Computed values

We ran GGA-PBEsol on NaLiNb2O6 (R3, no. 146) and found that its alloy formation enthalpy from the R-3 parent compounds LiNbO3 and NaNbO3 is 9.122 meV per atom. We ran rev-vdW-DF2 on a neutral Te vacancy in MoSeTe (P-6m2, no. 187) (24-atom cell, μi = μi(pure element)) and found that its defect formation energy is 2.3 eV. When ordered W0.5Mo0.5Se2 (Cc, no. 9) is calculated with LDA, the theoretical band-gap energy is 0.8 eV. In the lab, W0.5Mo0.5Se2 (monolayer, P63/mmc) shows an optical gap of 1.57 eV (monolayer, 300 K, photoluminescence). When the (110) surface of TiAuAg2 (P4/mmm) (7.1 Å film) is calculated with GGA-PBEsol, the average distance from each atom to its closest neighbor is 2.770 angstrom, the vertical distance between the film's topmost and bottommost nuclei is 4.842 angstrom and the minimum atomic pair distance r_min is 2.713 angstrom. We ran GGA-PBE on the (100) surface of ε-Ag3Sn (Pmmn) (7.3 Å film) and found that its surface energy γ is 0.6 J/m2. We ran HSEsol on Sn3ZnO4 (Pmm2, no. 25) and found that its theoretical largest energy gap near the Fermi level is 1.046 eV and its theoretical HOMO-LUMO energy gap ΔEHL is 1.046 eV. When Ta2CN (11-20) (P3m1, no. 156) (9.7-Å-thick slab) is calculated with LDA, the N(E) within ~0.2 eV of EF is 0.483 states/eV per atom. When TiTaC2 (R-3m, no. 166) is calculated with SevenNet-l3i5 (machine-learned potential), the V/N is 11 Å^3/atom. When AgInTe2 (R3m) is calculated with GGA-PBE, the unit cell dimension a is 4.662 angstrom, the lattice constant c is 22.46 angstrom, the ρ is 5.631 g/cm^3, the average distance from each atom to its closest neighbor is 2.801 angstrom and the minimum atomic pair distance r_min is 2.749 angstrom. Experiment gives AgInTe2 (chalcopyrite, I-42d) a density of 6.12 g/cm³ (X-ray). When the (110) surface of ZrSi2 (Cmcm) (3.6 Å film) is calculated with GGA-PBEsol, the surface energy γ is 2.1 J/m2. We ran WC on the (010) surface of In2AlAs3 (Imm2) (18.9 Å film) and found that its theoretical band-gap energy is 0.8 eV. When zinc-blende GaSb (F-43m) is calculated with LDA, the V/N is 28 Å^3/atom.